Computed values

| formula | symmetry | case | method | remark | result | measured |
|---|---|---|---|---|---|---|
| brucite-type H₂MnO₂ | - | - | rev-vdW-DF2 | not the ground state | single-crystal elastic constant C44 23.62 GPa; highest spin magnetic moment among all atomic sites 4.501 Bohr magnetons; ν_VRH 0.255 | ordered moment 4.9 μB (trigonal, for Mn, 4.2 K) |
| fcc iron | - | - | PBE | not the ground state; doubtful | single-crystal elastic constant C44 183.3 GPa | C44 77 GPa (γ (fcc), single crystal, 1428 K, adiabatic, approximate) |
| Cr₄TaC₅ | R-3m | - | PET-OMat-S (machine-learned potential) | - | single-crystal elastic constant C44 164.9 GPa; ν_VRH 0.248; polycrystalline longitudinal sound velocity 7.077 km/s; polycrystalline shear wave velocity 4.096 km/s; Debye temperature from elastic wave velocities 648.2 K | - |
| MgCdSn2O6 | R3 | - | MACE-MPA-0 (machine-learned potential) | - | single-crystal elastic constant C44 42.42 GPa; ν_VRH 0.315; polycrystalline longitudinal sound velocity 5.794 km/s; polycrystalline shear wave velocity 3.009 km/s; Debye temperature from elastic wave velocities 431.9 K | - |
| stannic oxide (SnO₂) | P3₂21 | - | SevenNet-0 (machine-learned potential) | - | single-crystal elastic constant C44 8.73 GPa; ν_VRH 0.320; polycrystalline longitudinal sound velocity 2.517 km/s; polycrystalline shear wave velocity 1.294 km/s; Debye temperature from elastic wave velocities 165.6 K | SnO2 (P42/mnm): Poisson's ratio 0.29 (single crystal, Voigt-Reuss-Hill average of ultrasonic elastic constants), Debye temperature 570 K; SnO2 (rutile, P42/mnm): longitudinal speed of sound 6.91 km/s (polycrystal), transverse speed of sound 3.75 km/s (polycrystal) |
| face-centered cubic gold | - | - | revPBE | - | single-crystal elastic constant C44 24.29 GPa; ν_VRH 0.436; polycrystalline longitudinal sound velocity 2.905 km/s; polycrystalline shear wave velocity 0.979 km/s; Debye temperature from elastic wave velocities 125.8 K | C44 41.5 GPa (fcc, single crystal, 298 K, adiabatic), Poisson's ratio 0.44 (fcc), longitudinal speed of sound 3.24 km/s (approximate), transverse speed of sound 1190 m/s, or 1.19 km/s (fcc), Debye temperature 170 K (approximate) |
| CdGa2O4 | R3m | - | GFN1-xTB (tight binding) | doubtful: the cell is unstable against strain in DFT | single-crystal elastic constant C44 7.50 GPa; ν_VRH 0.396; polycrystalline longitudinal sound velocity 3.459 km/s; polycrystalline shear wave velocity 1.437 km/s; Debye temperature from elastic wave velocities 203.7 K | - |
| Ga₃AsSb₂ | I-4m2 | using the In₃AsSb₂ cell parameters | LDA | doubtful | single-crystal elastic constant C44 26.17 GPa; ν_VRH 0.063; polycrystalline longitudinal sound velocity 3.326 km/s; polycrystalline shear wave velocity 2.272 km/s; Debye temperature from elastic wave velocities 233.2 K | - |
| NaLiTa2O6 | R32 | - | SevenNet-l3i5 (machine-learned potential) | - | single-crystal elastic constant C44 75.62 GPa | - |
| BAlAs₂ | P3m1 | - | PET-OMat-S (machine-learned potential) | - | single-crystal elastic constant C44 58.44 GPa; ν_VRH 0.201; empirically predicted hardness H_V 9.201 GPa; polycrystalline longitudinal sound velocity 6.252 km/s; polycrystalline shear wave velocity 3.825 km/s; Debye temperature from elastic wave velocities 473.6 K | - |
| Hg₂SeTe | P3m1 | - | PET-OMat-S (machine-learned potential) | - | single-crystal elastic constant C44 11.55 GPa; ν_VRH 0.336; polycrystalline longitudinal sound velocity 2.669 km/s; polycrystalline shear wave velocity 1.327 km/s; Debye temperature from elastic wave velocities 137.0 K | - |
| NiPtCo₆ | P-6m2 | - | SevenNet-l3i5 (machine-learned potential) | - | single-crystal elastic constant C44 55.55 GPa; ν_VRH 0.332; polycrystalline longitudinal sound velocity 5.055 km/s; polycrystalline shear wave velocity 2.533 km/s; Debye temperature from elastic wave velocities 374.7 K | - |
| PdCoMn | P3m1 | - | MACE-MPA-0 (machine-learned potential) | - | single-crystal elastic constant C44 40.55 GPa; ν_VRH 0.326; polycrystalline longitudinal sound velocity 4.621 km/s; polycrystalline shear wave velocity 2.350 km/s; Debye temperature from elastic wave velocities 328.9 K | - |
| SnSi₄C₅ | P3m1 | - | PET-MAD-S 1.6 (machine-learned potential) | - | single-crystal elastic constant C44 122.8 GPa | - |
| platinum (Pt) | Fm-3m | - | PBEsol | - | single-crystal elastic constant C44 79.02 GPa; ν_VRH 0.393; polycrystalline longitudinal sound velocity 4.161 km/s; polycrystalline shear wave velocity 1.747 km/s; Debye temperature from elastic wave velocities 238.3 K | C44 76.5 GPa (single crystal, 300 K), Poisson's ratio 0.39 (298 K, annealed), longitudinal speed of sound 4.08 km/s (ultrasonic), transverse speed of sound 1730 m/s (293 K), Debye temperature 220 K (298 K, calorimetric, from heat capacity) |
| AlGaCu | F-43m | - | PBE | - | single-crystal elastic constant C44 51.08 GPa; ν_VRH 0.297; polycrystalline longitudinal sound velocity 5.069 km/s; polycrystalline shear wave velocity 2.723 km/s; Debye temperature from elastic wave velocities 357.1 K | - |
| TaVS8 | P422 | - | PET-OMat-S (machine-learned potential) | - | single-crystal elastic constant C44 40.62 GPa | - |
| AlGaN2 | P3m1 | - | MACE-MPA-0 (machine-learned potential) | - | single-crystal elastic constant C44 90.00 GPa; ν_VRH 0.242; empirically predicted hardness H_V 15.92 GPa; polycrystalline longitudinal sound velocity 8.183 km/s; polycrystalline shear wave velocity 4.776 km/s; Debye temperature from elastic wave velocities 704.9 K | - |
| In₂Sc₃N₅ | I4/mmm | - | PET-OMat-S+D3(BJ) (machine-learned potential) | - | single-crystal elastic constant C44 124.3 GPa | - |
| ω-tantalum metal | - | - | PW91 | - | single-crystal elastic constant C44 -5.96 GPa | - |
| fcc magnesium metal | - | - | r2SCAN | - | single-crystal elastic constant C44 29.50 GPa; ν_VRH 0.320; polycrystalline longitudinal sound velocity 5.837 km/s; polycrystalline shear wave velocity 3.002 km/s; Debye temperature from elastic wave velocities 354.2 K | Mg (P63/mmc): Poisson's ratio 0.29 (polycrystal, 295 K), longitudinal speed of sound 5790 m/s, or 5.79 km/s (ultrasonic), transverse speed of sound 3163 m/s (293 K), Debye temperature 400 K (low-temperature value) |
| NaCl-type yttrium bismuthide | - | - | PBE | - | single-crystal elastic constant C44 20.36 GPa | - |
| NbBiBa₂O₆ | P4/mmm | - | SevenNet-0 (machine-learned potential) | - | single-crystal elastic constant C44 33.71 GPa | - |
| Ba2TiNbO6 | P4/mmm | - | PET-OMat-S (machine-learned potential) | - | single-crystal elastic constant C44 94.17 GPa | - |